{"compound": "PTO", "space_group": "#38", "system": "(001) plane strained biaxially by -0.75%", "measured": "unstrained PbTiO3 (P4mm): volume = 12.62 Å³/atom (298 K, diffraction)", "method": "GGA-PBE", "volume [Å³ per atom]": 12.9}
{"compound": "NbAsP", "space_group": "#8", "system": "uniaxial strain ε = -0.75% along [010]", "method": "GGA-PBEsol", "volume [Å³ per atom]": 16.6}
{"compound": "NbYN₂S", "space_group": "#187", "system": "uniaxial strain ε = +1% along [0001]", "method": "GGA-PBE", "volume [Å³ per atom]": 15.1}
{"compound": "monoclinic Y2O3", "space_group": "C2/m", "measured": "Y2O3 (Ia-3): volume = 14.87 Å³/atom (diffraction)", "method": "MACE-MPA-0+D3(BJ) (machine-learned potential)", "volume [Å³ per atom]": 13.9}